formula; symmetry; system; functional; remark; result; measured
CaGe; Cmcm, No. 63; lattice parameters set to CaSn values; DFT (LDA); without LO-TO splitting; maximum zone-center phonon frequency (no LO-TO splitting) 164 cm^-1; -
Zn4O3S; I-42m; -; DFT-PBEsol; doubtful; εs 11; -
MgSb2O6; C2/m; -; r²SCAN+D3(BJ); -; formation enthalpy -1.8 eV per atom; MgSb2O6 (bystromite (tetragonal), P42/mnm): formation enthalpy = -1743 kJ/mol, or -2.007 eV/atom (powder, 298.15 K, high-temperature oxide melt solution calorimetry)
Zr3S2Se4; P-3m1, No. 164; +2% equibiaxial strain in (0001); GFN1-xTB (tight binding); doubtful: it relaxed to a cell whose proportions differ from the given one's by over 8%; wavenumber of the lowest-lying optical phonon at the Brillouin zone centre (negative if imaginary) 19.30 cm^-1; -
RbCaSbI6; P312, No. 149; ε_biax = +1.5% in the (0001) plane, all other strains zero; r²SCAN+D4; -; "strain energy Es 2.121 meV per atom; mean biaxial stress (tension positive) 0.484 GPa"; -
Hf3Pt2; P-3m1; -; DFT-r2SCAN; doubtful; atomic volume 21 Å3/atom; -
barium titanium trisulfide; R-3c, No. 167; -; DFT-PBEsol; -; atomic volume 22 Å3/atom; BaTiS3 (P63/mmc): volume = 22.92 Å³/atom (diffraction)
Cd5SnS4Se2; P-3m1, No. 164; -; DFT-PBEsol; -; formation enthalpy -0.5 eV per atom; -
Ti3In; Pm-3m; -; DFT-HSE06; -; near-Fermi-level density of states (DOS, window half-width ≈ 0.2 eV) 0.720 states/eV per atom; -
Cs2HgGeSe4; I-42m; -1.2% uniaxial strain along [110]; DFT-PBEsol; -; calculated E_gap 1.5 eV; -
LuZr3N4; Cmmm, No. 65; -; LDA (VWN); -; near-Fermi-level density of states (DOS, window half-width ≈ 0.2 eV) 0.276 states/eV per atom; -
AlSiS3; P-31m, No. 162; lattice parameters set to InSiS3 values; SOGGA; -; calculated E_gap 1.7 eV; -
Hf4LiCu; Cmmm, No. 65; -; DFT-r2SCAN; -; near-Fermi-level density of states (DOS, window half-width ≈ 0.2 eV) 0.554 states/eV per atom; -
Mg4LaY; F-43m; -4.5% biaxial strain in the (110) plane; DFT (LDA); -; near-Fermi-level density of states (DOS, window half-width ≈ 0.2 eV) 1.020 states/eV per atom; -
ordered MgHf0.5Ti0.5O3; R3, No. 146; -; DFT-PBEsol; -; atomic volume 11 Å3/atom; -
BaAuNiGa; R3m, No. 160; -; DFT-PBEsol; -; bulk elastic modulus 61 GPa; -